Th2Ru6C5 (P4/mbm): theory against experiment

Volume: calculated: r2SCAN 13.32 Å³/atom | experiment: 13.37 Å³/atom (diffraction)